Simulation summary

Q: What does r2SCAN+rVV10 give for RuNi (P4/mmm)?
A: The density of states within about 0.2 eV of the Fermi energy is 1.216 states/eV per atom and the avg. Fermi velocity v<sub>F</sub> is 4.097 10⁵ m/s.

Task: estimate the WC result for 1T-TaS<sub>2</sub>.
Answer: density of states within about 0.2 eV of the Fermi energy 0.469 states/eV per atom and avg. Fermi velocity v<sub>F</sub> 5.566 10⁵ m/s

Q: What does r2SCAN+D3(BJ) give for a sheet of Sn2AsPCl2 (Pm) (2 layers) (remark: doubtful)?
A: The electron affinity is 4.06 eV.

Task: estimate the GGA-PBEsol result for Al<sub>2</sub>NiPt (Pmn2<sub>1</sub>).
Answer: mean atomic volume 13.6 Å^3/atom

Q: What does GGA-PBE give for a Pb atom occupying an Al lattice site (PbAl) in AlGaSc<sub>2</sub>O<sub>6</sub> (R3) (substituted fraction x = 1/4)?
A: The total magnetic moment per cell is 1 μ_B and the highest spin moment of any atom is 0.223 μ_B.

Q: What does rev-vdW-DF2 give for a nanosheet of alpha-GeSe (Pnma) (3 monolayers)?
A: The valence band maximum below the vacuum level is 4.72 eV.
When GeSe (orthorhombic (GeS-type, Pnma)) is measured, the ionisation energy is 5.47 eV (photoemission).

Q: What does rSCAN give for LiBC<sub>5</sub> (Amm2)?
A: The density of states within about 0.4 eV of the Fermi energy is 0.022 states/eV per atom.

Q: What does GGA-PBEsol give for ScAl2InO6 (R3)?
A: The electron effective mass is 0.41 m_0.

Task: estimate the PBE0@PBE result for the (100) surface of InGa2As3 (Imm2) (4.1 Å film).
Answer: theoretical E<sub>g</sub> 2.88 eV

Task: estimate the GGA-PBEsol result for a Ta atom occupying a Zr lattice site (TaZr) in Cu<sub>4</sub>AgZr (F-43m) (substituted fraction x = 1/4).
Answer: substitution energy 1.61 eV

Task: estimate the GGA-PBE result for PbSnSi<sub>2</sub>Ge<sub>4</sub> (I-4) (remark: doubtful: it includes the strain energy of another functional's geometry).
Answer: formation energy 0.11 eV per atom

Task: estimate the HSE result for PdCaBr<sub>6</sub> (R-3).
Answer: theoretical largest E<sub>g</sub> near the Fermi energy 1.587 eV and theoretical energy of the lowest unoccupied state relative to the highest occupied state 1.587 eV